DFT results

Sc6TcPd5 (Cmmm); PBEsol; V/N 17.1 Å³/atom
CaLaZnNbO6 (Pc), NM calculation; r²SCAN; V/N 12.4 Å³/atom
(SF3)(BF4) (Pnma); r²SCAN+rVV10; V/N 12.3 Å³/atom; vs measured: volume 13.77 Å³/atom (diffraction)
RhInSb (F-43m); r²SCAN; V/N 21.3 Å³/atom
B4 MgSe; r²SCAN+rVV10; V/N 26.0 Å³/atom
Ru16C (P-3m1), NM calculation; r²SCAN; V/N 13.2 Å³/atom
Na2U2O7 (C2/m); r²SCAN; V/N 14.6 Å³/atom
YRuSi2 (P2_1/m); r²SCAN; V/N 17.6 Å³/atom
Cd2InSb5 (C2/m); r²SCAN+rVV10; V/N 27.9 Å³/atom
Fe2Pt5 (C2/c); r²SCAN; V/N 14.7 Å³/atom
Th5PSe4 (C2/m); r²SCAN; V/N 26.1 Å³/atom
monticellite (CaMgSiO4) (Pnma); r²SCAN; V/N 12.1 Å³/atom; vs measured: volume 12.20 Å³/atom (diffraction)
BaSn3 (P6_3/mmc); r²SCAN; V/N 32.3 Å³/atom; vs measured: volume 30.93 Å³/atom (120 K, diffraction)
BaIrGe3 (I4mm); r²SCAN; V/N 21.3 Å³/atom
Sc6GeSe5 (C2/m); r²SCAN; V/N 20.6 Å³/atom
Ti4SiN3 (P6_3/mmc); r²SCAN+rVV10; V/N 10.8 Å³/atom
Ga2GeO4(OH)2 (Pna2_1); r²SCAN; V/N 9.1 Å³/atom
Al2IrO6 (P4_2/mnm); r²SCAN+rVV10; V/N 9.4 Å³/atom
ordered Ag2AlBSe0.125S3.875 (P1); B3LYP; V/N 19.7 Å³/atom
CsBiTe2 (R-3m); r²SCAN; V/N 41.5 Å³/atom
Pu3Sb4 (I-43d); r²SCAN+rVV10; V/N 27.9 Å³/atom
AgIn31Te16Se32 (Cm); r²SCAN+rVV10; V/N 33.5 Å³/atom
Cs3Mo15Te17 (P6_3/m); r²SCAN+rVV10; V/N 28.1 Å³/atom
TaCoB (P-62m); r²SCAN; V/N 10.9 Å³/atom
Sr7Mn4O15 (P2_1/c); r²SCAN; V/N 13.0 Å³/atom
URuGa (P-62m); r²SCAN; V/N 18.3 Å³/atom
Ni3Si2O5(OH)4 (P31m); r²SCAN+U+rVV10; V/N 9.7 Å³/atom
ScSb3Se6 (P2_1/m); r²SCAN+rVV10; V/N 26.7 Å³/atom
Co2FeSe4 (C2/m); r²SCAN+rVV10; V/N 16.9 Å³/atom
FeAl7W8O32 (Cm); r²SCAN+U; V/N 10.0 Å³/atom
Ca12Fe4Al4Zr7GeSi4O48 (P1); r²SCAN+U; V/N 12.2 Å³/atom
Pb3(BO3)2 (R-3); r²SCAN+rVV10; V/N 16.4 Å³/atom